{"formula": "Ba₂CdBi₂", "sg": "Ibam", "xc": "DFT-PBEsol", "magnetic moment [Bohr magnetons per atom]": 0.0}
{"formula": "Lu₄BiO₄I", "sg": "Cmmm", "xc": "DFT-r2SCAN", "ρ [g/cc]": 9.80, "energy relative to competing phases [meV per atom]": 37, "atomization energy per atom [eV/atom]": 6.17}
{"formula": "Y₅Mg₇Ga₄Si₂", "sg": "Pmm2", "xc": "DFT-r2SCAN", "formation energy [eV/atom]": -0.5}
{"formula": "Li₂CaGeO₄", "sg": "I4̄2m", "xc": "the RPA on the volume (on PBEsol's orbitals)", "volume in the random-phase approximation [Å³ per atom]": 10.88, "experiment": "volume 10.89 Å³/atom (diffraction)"}
{"formula": "Tm4O5Te", "sg": "P-3m1", "xc": "DFT-HSE06", "remark": "4f levels left out", "computed bandgap energy [eV]": 1.2}
{"formula": "NaSnF₃", "sg": "R3c", "xc": "rev-vdW-DF2", "magnetic moment [Bohr magnetons per atom]": 0.0}
{"formula": "Ti₂AgZn", "sg": "P4/mmm", "xc": "optB86b-vdW", "formation energy [eV/atom]": -0.1}
{"formula": "TlBiGe3Te5", "sg": "R3m", "xc": "r2SCAN+rVV10", "ρ [g/cc]": 7.07, "energy relative to competing phases [meV per atom]": 35, "atomization energy per atom [eV/atom]": 3.10}
{"formula": "LiNi₃B₂", "sg": "P6₂22", "xc": "DFT-r2SCAN", "volume [Å³ per atom]": 9}
{"formula": "KVBr3", "sg": "Imma", "xc": "r2SCAN+U+rVV10", "maximal altermagnetic spin-splitting energy [eV]": 0.06, "mean altermagnetic band splitting [eV]": 0.009, "stabilization energy of the best altermagnetic state over the best non-altermagnetic state [meV per magnetic atom]": 3.9}
{"formula": "orthorhombic GdVO₃", "xc": "r2SCAN+U", "formation energy [eV/atom]": -3.2}
{"formula": "InTaS2", "sg": "P21/m", "xc": "r2SCAN+rVV10", "computed bandgap energy [eV]": 0.0}